Calculated properties

According to DFT (r2SCAN), AgCu6O8 (No. 225) has a shear modulus of 29 GPa and an E of 80 GPa.
At the r²SCAN+rVV10 level, Nb3V5O20 (P4) shows a shear modulus of 47 GPa and an E of 108 GPa.
At the HSE06+D3 level, ClH2In2NS2 (No. 59) shows a computed Eg of 2.3 eV.
At the hybrid DFT (HSE06) level, CaLi2S4Si (No. 121) shows a ΔEf of -1.5 eV/atom.
At the DFT (r2SCAN) level, the O7Os2Pb2 (1 1 1) surface (No. 227) shows a γ_surf of 0.8 J m⁻².
At the r²SCAN+rVV10 level, Cs4NbS3Sb (No. 160) shows a V/N of 40 Å3/atom.
At the r²SCAN, harmonic level, N9SrY2Zr6 (No. 12) (element: Sr) shows a r2SCAN frequency of the lowest optical mode at Γ (negative values denote imaginary frequencies) of 127 1/cm, a highest optical phonon frequency at the Gamma point calculated with r2SCAN without LO/TO splitting of 536 1/cm, a min. cell-doubling phonon freq. (r2SCAN, imaginary as negative) of 86 1/cm, a phonon ω_min (r2SCAN, negative if imaginary, else 0) of 0 1/cm, a highest phonon frequency calculated with r2SCAN of 570 1/cm and a r²SCAN mean phonon frequency of 321 1/cm.
At the PET-MAD level, the As15Ga17 (1 1 0) surface (No. 217) shows an E_ads(H2, molecular) (MLIP energies and geometries) of -0.16 eV.
According to DFT (r2SCAN), molybdenum monocarbide (No. 87) (nonmagnetic calculation) has a density ρ of 6.93 g/cm3, a cohesive energy of the solid of 6.44 eV/atom and a DOS at the Fermi level of 0.525 per eV per atom. Experimentally, MoC (phase not stated) has a density of 9159 kg/m³.
At the r²SCAN+rVV10 level, zincite (zinc(II) oxide) shows a V/N of 12 Å3/atom. In the lab, it shows a volume of 11.90 Å³/atom (293 K, diffraction).
At the hybrid DFT (HSE06) level, Cu2ThTi2O7 (Cmcm) shows a computed Eg of 2.2 eV.
At the HSE06, as a correction to r²SCAN+rVV10 level, the BaNa2O2 (0001) surface (No. 164) (remark: about 0.4 eV more on a face of like energy) shows an ionization energy I from DFT-HSE06 of 3.44 eV and a depth of the HSE06 conduction band minimum below the vacuum level of -0.85 eV.
At the DFT (PBEsol) level, the N6Pt19Ti13 (1 0 0) surface (No. 221) shows a γ_surf of 2.0 J m⁻².
According to r²SCAN+D4, the HO3Sb (0 0 1) surface (No. 2) has an ionisation energy of 8.1 eV.
According to r²SCAN+rVV10, GeNb2Te4 (No. 12) has a V/N of 26 Å3/atom.
According to r²SCAN+rVV10, Br2Se3Zn4 (No. 119) has a V/N of 24 Å3/atom.
According to the study of a defect in HSE06 (with r²SCAN's lattice and size correction), O vacancy in TlBa2TaO6 (R-3) has a donor ionisation energy EC − ED calculated with HSE06 of 1.65 eV and a distance of the deepest anion-vacancy transition level from the closest band edge in HSE06 of 1.65 eV.
At the hybrid DFT (HSE06) level, Au5BrF36RuSb5 (No. 2) shows a computed Eg of 1.6 eV.
According to DFT (r2SCAN), half-Heusler GeHfPt has a shear modulus of 68 GPa and an E of 179 GPa.
At the G0W0 from r²SCAN level, Ga5TiO9F (C2/m) shows a computed G0W0 band gap of 4.95 eV.
At the hybrid DFT (HSE06) level, CuZnGeO4 (P4122) shows a V/N of 10 Å3/atom.
At the DFT (r2SCAN) level, NiTi9O15 (P-1) shows a ΔEf of -3.0 eV/atom.
According to r²SCAN+rVV10, the KTe3W3 (12-30) surface (No. 176) has a work function Φ of 3.5 eV.
According to r²SCAN+U, the (11-20) surface of Ca4Fe14O25 (R32) (remark: may be polar) has a γ_surf of 1.2 J m⁻².